DFT results

GeC2N2S2 in P-1, #2
functional: hybrid DFT (HSE06)
calculated smallest direct gap: 2.892 eV

wurtzite boron phosphide, biaxially strained by +1.5% in the (11-20) plane
functional: DFT (LDA)
calculated smallest direct gap: 2.554 eV
experiment: BP (F-43m): smallest direct gap = 4.25 eV (film, photo- and electroreflectance)

ZrHfBa2O6 in Fm-3m, #225
functional: DD-r2SCANH
calculated smallest direct gap: 5.672 eV

Zn3MgO4 in I-42m, #121, -0.5% strain applied along the [100] axis
functional: evGW@r2SCAN
calculated smallest direct gap: 4.143 eV
experiment: Zn3MgO4 (alloy, P63mc): band gap = 3.83 eV (film, optical absorption)

cubic cerium dioxide, +1.5% strain along [001], no Poisson relaxation
functional: M05
calculated smallest direct gap: 4.465 eV
experiment: unstrained CeO2 (cubic fluorite, Fm-3m): smallest direct gap = 3.27 eV (powder, UV-vis absorption)

Zn3CdMgSe5 in R3m, #160
functional: vdW-DF-cx
calculated smallest direct gap: 0.907 eV

bismuth(III) sulfide in P2_1/c, #14
functional: DFT (LDA)
calculated smallest direct gap: 0.396 eV
experiment: Bi2S3 (Pnma): smallest direct gap = 1.7 eV (electrodeposited film)

K3Sc3Se2STe3 in Cm
functional: HISS
calculated smallest direct gap: 2.788 eV

SnSrSeO6 in P312, #149
functional: r2SCANh
calculated smallest direct gap: 3.994 eV

PdTlRbF3Br in Pm, #6, biaxially strained by +2% in the (001) plane
functional: rVV10
calculated smallest direct gap: 1.291 eV

SnLiCsBr4Cl2 in C2, #5, biaxially strained by -2% in the (001) plane
functional: hybrid DFT (HSE06)
calculated smallest direct gap: 3.483 eV
energy relative to the unstrained cell: 2.123 meV/atom
mean in-plane stress, positive in tension: -0.480 GPa

SrCaIn4O8 in F-43m
functional: r2SCAN0
calculated smallest direct gap: 4.454 eV

HOF in P2_12_12_1, #19
functional: HLE17
calculated smallest direct gap: 4.662 eV

Al2Ag2STeSe2 in C2, #5
functional: DFT-PBEsol
calculated smallest direct gap: 1.153 eV

AlScN2 in P3m1, #156, -2.4% (0001) biaxial strain, out-of-plane dimension fixed
functional: DFT-PBEsol
calculated smallest direct gap: 2.909 eV

Ga5NP4 in Imm2, #44, lattice parameters set to Al5NP4 values
functional: DFT-PBEsol
calculated smallest direct gap: 0.263 eV

ZnLiKS2 in I-4m2, #119
functional: B1WC
calculated smallest direct gap: 3.576 eV

CuAuCs4As2 in C2/m, #12, at a pressure of 8 GPa
functional: hybrid DFT (HSE06)
calculated smallest direct gap: 1.395 eV

BaSbO3 in R-3, #148, biaxially strained by -1.5% in the (11-20) plane
functional: DFT-PBEsol
calculated smallest direct gap: 1.650 eV
experiment: unstrained BaSbO3 (breathing-distorted cubic perovskite, Fm-3m): smallest direct gap = 2.54 eV (powder, 300 K, diffuse reflectance spectroscopy)

CdSiF6 in R-3, #148, biaxially strained by -1% in the (10-10) plane
functional: DFT-PBEsol
calculated smallest direct gap: 5.264 eV

AlZnAsS in R3m, #160
functional: DFT (LDA)
calculated smallest direct gap: 1.102 eV

CdCl2 in I-42d
functional: hybrid DFT (HSE06)
calculated smallest direct gap: 4.344 eV
experiment: CdCl2 (R-3m): band gap = 6.4 eV (single crystal, near-normal-incidence reflectance)

Hg4STe3 in P3m1
functional: revPBE0
calculated smallest direct gap: 0.491 eV

Zn3Be2SSe4 in R3m, #160, at a pressure of 6 GPa
functional: r2SCAN0
calculated smallest direct gap: 4.357 eV